{"compound": "triclinic HfZrTi2S8", "space_group": "P-1", "method": "rVV10", "remark": "doubtful: the gap is so narrow that the bands may be inverted", "mean electron effective mass [m_e]": 0.60}
{"compound": "orthorhombic Ti12C3ON2", "space_group": "Cmm2", "method": "MACE-MPA-0 (machine-learned potential)", "elastic Debye temperature [K]": 660.8}
{"compound": "PtNi8", "space_group": "I4/mmm", "system": "(100) surface, 7.5 Å film", "method": "HSEsol", "remark": "doubtful: the cells may be in different spin or electronic states, so their differences needn't come from the stated change", "density of states within about 0.2 eV of the Fermi level [states/eV per atom]": 0.253, "spin polarisation near the Fermi level [%]": 8.01, "largest spin moment on one atom [μB]": 1.180}
{"compound": "ε-InSe", "method": "HSE06", "computed widest gap near the Fermi level [eV]": 1.161, "computed gap between filled and empty levels [eV]": 1.161, "experiment": "band gap 1.31 eV (4 K, near-band-edge photoluminescence peak)"}
{"compound": "Nb4Pd5", "space_group": "I4/mmm", "method": "PBEsol", "density of states within about 0.4 eV of the Fermi level [states/eV per atom]": 0.840}
{"compound": "tetragonal Sc2RuZn2(1 1 0) slab", "space_group": "I4/mmm", "system": "film 6.8 angstroms in thickness", "method": "HSE06", "remark": "doubtful", "density of states within about 0.2 eV of the Fermi level [states/eV per atom]": 0.417}
{"compound": "C11b Cr2Al", "space_group": "I4/mmm", "system": "Hf substituting for Al, 1 in 9", "method": "PBEsol+SOC", "density of states within about 0.4 eV of the Fermi level [states/eV per atom]": 0.782}
{"compound": "monoclinic Ba3YSb3", "space_group": "C2/c", "method": "LDA", "computed widest gap near the Fermi level [eV]": 0.316, "computed gap between filled and empty levels [eV]": 0.316}
{"compound": "monoclinic SiSSe", "space_group": "P21/c", "system": "sheet, 2 ML", "method": "r2SCAN+D3(BJ)", "cleavage energy [J/m2]": 0.24}
{"compound": "monoclinic NiC2N2S2", "space_group": "C2/m", "method": "HSE06", "net magnetic moment [μB/atom]": 0.29}
{"compound": "orthorhombic ordered PbS0.625Se0.375", "space_group": "Pmm2", "system": "neutral vacant Pb site (Va_{Pb}) (site 2 of 8), 32-atom cell, chemical potentials of the pure elements", "method": "HSE06", "remark": "doubtful: it includes the strain energy of another functional's geometry", "formation energy [eV]": 2.68}
{"compound": "monoclinic Mo2S2SeTe", "space_group": "C2/m", "system": "sheet, number of layers: 1", "method": "r2SCAN+D3(BJ)", "remark": "doubtful", "electron affinity [eV]": 3.69}
{"compound": "monoclinic CaAu6Zn6", "space_group": "C2/m", "system": "neutral vacant Zn site (Va_{Zn}) (site 2 of 2), 26-atom simulation cell", "method": "PBEsol", "density of states within about 0.4 eV of the Fermi level [states/eV per atom]": 0.302}
{"compound": "trigonal Ti4Nb3Pt2(10-10) slab", "space_group": "P-3m1", "system": "film 7.7 angstroms in thickness", "method": "LDA", "computed band gap [eV]": 0.00}
{"compound": "tetragonal U2SbN2(1 0 0) slab", "space_group": "I4/mmm", "system": "film 3.8 angstroms in thickness", "method": "PBEsol", "work function [eV]": 4.13}
{"compound": "Co3Pt13", "space_group": "Amm2", "method": "PBEsol", "density of states within about 0.4 eV of the Fermi level [states/eV per atom]": 1.352, "spin polarisation near the Fermi level [%]": -31.21, "largest spin moment on one atom [μB]": 2.102}
{"compound": "rhombohedral Mg4Zn3O7", "space_group": "R-3m", "system": "In at the Zn position (In_{Zn}) (site 1 of 2), 11.1% In doping", "method": "r2SCAN", "remark": "doubtful", "net spin moment of the cell [μB]": 0.320, "largest spin moment on one atom [μB]": 0.024}
{"compound": "In8N3As5", "space_group": "I-4m2", "system": "Te substituting for As (site 2 of 2), 1 in 10", "method": "r2SCAN", "lattice constant a [Å]": 8.123, "lattice constant c [Å]": 11.38, "mean distance from the doped site to its 4 nearest neighbours [Å]": 2.784, "change in volume per atom [%]": 1.854}
{"compound": "tetragonal LaIrCoSi2", "space_group": "I-4m2", "system": "Zn at the Co position (Zn_{Co}), 1 out of 5", "method": "r2SCAN", "substitution energy [eV]": 0.85}
{"compound": "Ta2WMo2S10", "space_group": "Cm", "system": "sheet, 1 layer", "method": "rVV10", "formation energy [eV/atom]": -0.93}
{"compound": "rhombohedral Ti2Co3Sn2", "space_group": "R3m", "system": "Ni at the Co position (Ni_{Co}) (site 3 of 3), 1 out of 12", "method": "PBEsol", "density of states within about 0.4 eV of the Fermi level [states/eV per atom]": 0.576, "spin polarisation near the Fermi level [%]": 30.57, "net spin moment of the cell [μB]": 4.868, "largest spin moment on one atom [μB]": 0.721}
{"compound": "rock-salt CrN", "space_group": "Fm-3m", "system": "Ti at the Cr position (Ti_{Cr}), 1 out of 16", "method": "r2SCAN", "remark": "not the ground state", "density of states within about 0.4 eV of the Fermi level [states/eV per atom]": 0.512, "spin polarisation near the Fermi level [%]": 69.53, "largest spin moment on one atom [μB]": 2.736}
{"compound": "cubic TiPdNi4", "space_group": "F-43m", "system": "neutral antisite Pd on the Ti sublattice (Pd_{Ti}), 24-atom simulation cell", "method": "HSE06", "density of states within about 0.4 eV of the Fermi level [states/eV per atom]": 0.629}
{"compound": "Ti2RuPt5", "space_group": "Pbam", "system": "neutral Pt vacancy (site 3 of 3), 32-atom cell", "method": "PBEsol", "density of states within about 0.4 eV of the Fermi level [states/eV per atom]": 0.544}